DFT results

When Ca2N [R-3m, No. 166] is calculated with OFR2, the bulk modulus is 38 GPa. Measurements on Ca2N (R-3m) find a bulk modulus of 45 GPa (synchrotron powder XRD in a diamond-anvil cell at room temperature).

When CoCO3 [R-3c] is calculated with AM05, the bulk modulus is 131 GPa. Measurements on it find a bulk modulus of 125 GPa.